{"compound": "Ge2SSe", "space_group": "P21/m", "method": "LDA", "volume [Å³/atom]": 20.5}
{"compound": "NaBiS2", "space_group": "R-3m", "system": "+1% uniaxial strain along [11-20]", "method": "PBE", "volume [Å³/atom]": 24.6}
{"compound": "Th3P4-type Hf₃N₄", "system": "(111) in-plane biaxial strain of -2%", "method": "PBE", "volume [Å³/atom]": 10.5, "lab value": "unstrained Hf3N4 (I-43d): volume 10.75 Å³/atom (diffraction)"}
{"compound": "greenockite (CdS)", "method": "PBE+D3(BJ)", "volume [Å³/atom]": 25.2, "lab value": "volume 25.12 Å³/atom (diffraction)"}
{"compound": "W₅Ge₄Si₆", "space_group": "Cm", "system": "(001) in-plane biaxial strain of +1%", "method": "PBEsol", "volume [Å³/atom]": 14.2}
{"compound": "K₂AgSbBr₆", "space_group": "Fm3̄m", "method": "SevenNet-l3i5 (machine-learned potential)", "volume [Å³/atom]": 35.6}
{"compound": "Ti₂PtPdSi₄", "space_group": "Pm", "system": "at 2.5 GPa", "method": "PBE", "volume [Å³/atom]": 14.7}
{"compound": "LiIn", "space_group": "Fd-3m", "method": "PBEsol", "volume [Å³/atom]": 19.3, "lab value": "volume 19.53 Å³/atom (diffraction)"}
{"compound": "Ta2NbMoSe8", "space_group": "Imm2", "system": "+3.6% biaxial strain in the (010) plane", "method": "PBE+D3(BJ)", "volume [Å³/atom]": 22.1}
{"compound": "PtGeSb₂Te₅", "space_group": "P3m1", "system": "(0001) in-plane biaxial strain of -0.75%", "method": "rev-vdW-DF2", "volume [Å³/atom]": 28.0}
{"compound": "CdZnSi₂O₆", "space_group": "R3", "system": "(0001) in-plane biaxial strain of +4.5%", "method": "PET-OMat-S (machine-learned potential)", "volume [Å³/atom]": 11.3}
{"compound": "CoPd", "space_group": "R-3m", "system": "-0.75% biaxial strain in the (10-10) plane", "method": "PBEsol", "volume [Å³/atom]": 12.7}